{"compound": "AlP0.891Sb0.109", "space_group": "No. 216", "system": "random alloy", "method": "r²SCAN+rVV10", "volume [Å³ per atom]": 21.2}
{"compound": "epsilon-GaSe", "method": "r²SCAN+rVV10", "volume [Å³ per atom]": 24.5, "measured": "volume = 24.14 Å³/atom (diffraction)"}